Calculated properties

formula  space group  case  experiment  functional  remark  calculated band gap [eV]
Rb6O2Te  P-31m  -  -  HSE06  -  1.9
Li$_2$CdGeO$_4$  I$\bar{4}$2m  -  -  HSE06  -  3.9
potassium trifluorostannate(II)  R3c  -  -  HSE06  -  5.1
Hg$_2$Ge$_2$O$_5$  C2  -  -  HSE06  -  3.7
Ba2SrNbO5(OH)  Cm  -  -  HSE06  -  5.0
K$_2$SnTe$_2$  Immm  -  -  HSE06  -  0.0
SrMgSn$_2$O$_6$  P$\bar{3}$1m  -  -  HSE06  -  4.9
LiCa$_2$ScO$_4$  I4/mmm  -  -  HSE06  -  5.3
CuCd$_2$AlTe$_4$  I$\bar{4}$2m  -  -  DD-r²SCANH with spin-orbit coupling  -  1.8
Cs$_2$NaBi  P6$_3$/mmc  -  -  HSE06  -  0.6
ZnBe(SeCN)$_4$  P2$_1$  -  -  DD-RSH-CAM with spin-orbit coupling  -  6.1
SrB$_2$C$_2$  I4/mcm  -  -  HSE06  -  0.9
Ho$_2$ZnTiO$_6$  Pmc2$_1$  -  -  HSE06  4f levels left out  4.8
TlPbLaCl$_6$  P$\bar{6}$  -  -  HSE06  -  4.2
(HF)$_4$(ClF)  Cm  -  -  HSE06  -  5.5
niobium(V) oxynitride  I4$_1$md  -  NbON (P21/c): band gap 2.1 eV (film)  DD-r²SCANH with spin-orbit coupling  -  2.2
Y$_2$BeO$_4$  Pnma  -  -  DD-r²SCANH with spin-orbit coupling  -  7.1
Bi$_4$SI$_2$  C2/m  -  -  HSE06  -  0.4
LiRhPd$_2$Bi$_2$  P3m1  -  -  PBE  -  0.0
cubic potassium hexachlorohafnate(IV)  -  -  -  HSE06  -  5.3
ThOCl$_2$  P2$_1$/m  -  -  HSE06  -  5.6
BaRuB  P4/nmm  no spin  -  r2SCAN  -  0.0
NbO(PO4)  P4/n  -  -  r2SCAN  -  3.8
CdSiN$_2$  Pmc2$_1$  -  -  HSE06  -  2.5